Calculated properties

Q: What does r²SCAN+U give for tetragonal Ba2MnO6Sb (I4/mmm, tetragonal)?
A: The net spin moment is 0.40 μB/atom.

Q: What does r²SCAN+rVV10 give for tetragonal Ca3Cu2I2O4 (I4/mmm, tetragonal)?
A: The net spin moment is 0.00 μB/atom.

Q: What does r²SCAN+U give for ilmenite NiO3Ti?
A: The net spin moment is 0.00 μB/atom.
Experimentally, it has a saturation moment per atom of 0.446 μB (in a saturating field, 1.5 K, pulsed-field magnetisation).

Task: estimate the r²SCAN result for monoclinic MgO6RuSr2 (C2/m, monoclinic).
Answer: net spin moment 0.20 μB/atom

Q: What does r²SCAN+rVV10 give for hexagonal Ba2Mn2OSb2 (P6_3/mmc, hexagonal)?
A: The net spin moment is 0.00 μB/atom.

Q: What does r²SCAN give for Heusler Co2NbSn?
A: The net spin moment is 0.75 μB/atom.
As measured, Co2NbSn (Fm-3m) has a saturation moment per atom of 0.13 μB (L2_1).

Q: What does r²SCAN+U give for CoTi2O2(PO4)2 (P21/c)?
A: The net spin moment is 0.20 μB/atom.

Task: estimate the r²SCAN result for monoclinic GdNbO4 (C2/c, monoclinic).
Answer: net spin moment 0.00 μB/atom